## wurtzite indium nitride (space group P6₃mc), biaxially strained by -0.75% in the (101̄0) plane
GFN1-xTB (tight binding) results
volume per atom: 17 Å3/atom
experiment: unstrained InN (P63mc): volume = 15.39 Å³/atom (diffraction)

## ScTaO₄ (scandium tantalate) (space group Cmc2₁)
PET-OMat-S (machine-learned potential) results
remark: without LO-TO splitting
highest optical phonon frequency at Γ: 941 cm-1

## HgZn3S3Se (space group P3m1)
MACE-MPA-0 (machine-learned potential) results
formation energy per atom: -0.6 eV per atom

## Ti3W3Sb2 (space group R32)
PET-MAD-S 1.6 (machine-learned potential) results
lowest optical phonon frequency at Γ (imaginary shown as negative): 88.08 cm-1